{"compound": "Mn2SiO4", "space_group": "Pnma, No. 62", "method": "vdW-DF3-opt2", "spin moment of Mn [μB]": 4.11, "experimental value": "ordered moment 4.33 μB (tephroite, single crystal, for Mn, 20 K, M2 site, antiferromagnetic component, in applied magnetic field, polarized neutron diffraction)"}
{"compound": "orthorhombic ZnSb", "space_group": "Pbca", "method": "BEEF-vdW", "isotropic shear modulus [GPa]": 26.0, "isotropic Young's modulus [GPa]": 64.4, "isotropic Poisson's ratio": 0.238, "elastic constant C11 [GPa]": 66.5, "elastic constant C12 [GPa]": 23.9, "elastic constant C13 [GPa]": 26.3, "experimental value": "shear modulus 32.16 GPa (single crystal, 300 K, Hill average of ultrasonic elastic constants), Young's modulus 80.6 GPa (single crystal, 300 K, Hill average of ultrasonic elastic constants), Poisson's ratio 0.253 (single crystal, 300 K, Hill average of ultrasonic elastic constants)"}